Computed values

Q: What does hybrid DFT (HSE06) give for YSc4InN6 [Pmmm]?
A: The computed smallest direct gap is 1.485 eV.

Task: estimate the DFT (r2SCAN) result for Al2Ga2N3P [Cm].
Answer: min. optical phonon freq. at Γ (imag. as negative) 137.8 cm-1

Q: What does WC give for RuTaLiGe [F-43m]?
A: The computed smallest direct gap is 1.634 eV.

Q: What does DFT (r2SCAN) give for HgHfSe2 [R-3m]?
A: The hole effective mass (harmonic mean over directions) is 0.843 m0.

Task: estimate the hybrid DFT (HSE06) result for V2TiMo3C6 [P3m1].
Answer: average DOS within approximately ±0.4 eV of the Fermi level 0.413 states/eV per atom

Task: estimate the BLYP result for Zr2TiSi2 [P4/mbm].
Answer: average DOS within approximately ±0.2 eV of the Fermi level 1.061 states/eV per atom

Task: estimate the DFT (r2SCAN) result for ordered Hf0.5Zr0.5V5 [C2/m] (-0.8% biaxial strain in the (001) plane).
Answer: a 8.915 angstrom, unit-cell parameter b 6.118 angstrom, cell parameter along the c axis 6.854 angstrom, mass density 7.321 g cm⁻³, mean NN distance 2.525 angstrom and minimum distance from Zr to its nearest neighbors 2.703 angstrom

Task: estimate the AM05 result for rock salt strontia (at 4 GPa).
Answer: mean atomic volume 16.3 A^3/atom
Experimentally, SrO (Fm-3m) at ambient pressure has a volume of 17.18 Å³/atom (diffraction).

Task: estimate the RPA@r2SCAN result for SbRh3 [Pm-3m].
Answer: E_form -0.29 eV atom⁻¹

Q: What does DFT (LDA) give for TlAgTe2 [C2/m]?
A: The average DOS within approximately ±0.4 eV of the Fermi level is 0.655 states/eV per atom.

Q: What does r2SCAN+rVV10 give for PbZnO3 [R-3]?
A: The mean atomic volume is 12.1 A^3/atom.

Task: estimate the DFT-PBEsol result for KNaCs2Se2 [P4mm].
Answer: optical absorption threshold at 10 per micron 2.686 eV, reflectance at 589 nm 19.50 %, n(589 nm) 2.571, k (589 nm) 0.155, n(193 nm) 1.190 and k (193 nm) 1.069

Q: What does PBEsol+SOC give for Mo2BaO4 [Imma]?
A: The computed smallest direct gap is 0.332 eV.

Q: What does DD-r2SCANH give for ZnTe (zinc telluride) (+1.5% shear strain between [110] and [001])?
A: The computed electronic band gap is 2.34 eV.
In experiments on unstrained ZnTe (zincblende, F-43m), the band gap is 2.28 eV (300 K).

Q: What does DFT (r2SCAN) give for GaAu3Ca2 [Cm]?
A: The mean atomic volume is 21.8 A^3/atom.

Task: estimate the HISS+SOC result for Cd2Li2Na2Se3S [C2].
Answer: computed electronic band gap 2.30 eV

Task: estimate the hybrid DFT (HSE06) result for Zn3HgSe2Te2 [R3m] (+1% uniaxial strain along [1-100]).
Answer: computed electronic band gap 0.45 eV

Task: estimate the rVV10 result for Se4O9 [R-3] (-2% biaxial strain in the (0001) plane).
Answer: min. optical phonon freq. at Γ (imag. as negative) 62.47 cm-1

Task: estimate the DFT (r2SCAN) result for CuLaO2 [P63/mmc] (+0.5% biaxial strain in the (0001) plane) (remark: without LO-TO splitting).
Answer: highest Γ-point phonon frequency 714 cm-1
As measured, unstrained CuLaO2 (3-layer polytype, R-3m) has a highest zone-centre phonon of 652 cm⁻¹ (powder, Raman).

Q: What does evGW0@r2SCAN give for ScHfTaO6 [P42nm] (+4.5% uniaxial strain along [100])?
A: The computed electronic band gap is 5.37 eV.

Q: What does DD-RSH-CAM give for LaBaNO [R3m]?
A: The computed smallest direct gap is 2.437 eV.

Q: What does r2SCAN+rVV10 give for GaInPSb [R3m] (+1.2% uniaxial strain along [0001])?
A: The mean atomic volume is 27.2 A^3/atom.

Task: estimate the SCAN result for L10 PtV (+4.5% biaxial strain in the (100) plane, other dimensions held).
Answer: computed electronic band gap 0.00 eV

Task: estimate the DFT (r2SCAN) result for half-Heusler ZrIrAs [F-43m].
Answer: mean atomic volume 19.2 A^3/atom

Task: estimate the PET-MAD-S 1.6 (machine-learned potential) result for CSi2Ge2 [Cm].
Answer: K0 107 GPa

Task: estimate the hybrid DFT (HSE06) result for Al4AuRhY2 [Amm2].
Answer: average DOS within approximately ±0.2 eV of the Fermi level 0.328 states/eV per atom

Q: What does DFT-PBEsol give for Ga4HgP4Te [R3m] (-3.6% biaxial strain in the (0001) plane) (remark: without LO-TO splitting)?
A: The highest Γ-point phonon frequency is 375 cm-1.

Q: What does r2SCAN50 give for ordered Rb0.8K0.2H [R-3m]?
A: The computed electronic band gap is 6.46 eV.

Task: estimate the SevenNet-0 (machine-learned potential) result for Be2CaPAs [I4mm].
Answer: mean atomic volume 16.3 A^3/atom

Task: estimate the DFT-PBEsol result for CaAg2Te2 [P-3m1] (remark: doubtful).
Answer: static dielectric constant κ 15.4

Q: What does hybrid DFT (HSE06) give for Cu4ZnZr [F-43m]?
A: The average DOS within approximately ±0.2 eV of the Fermi level is 0.185 states/eV per atom, the shear modulus (VRH average) is 60.73 GPa, the isotropic Young's modulus in the Voigt–Reuss–Hill (VRH) scheme is 157.5 GPa, the elastic constant C11 is 190.2 GPa, the elastic constant C12 is 98.45 GPa and the elastic constant C44 is 73.27 GPa.

Task: estimate the DFT-PBEsol result for Cs2SeI4 [I4/mmm] (remark: without LO-TO splitting).
Answer: highest Γ-point phonon frequency 152 cm-1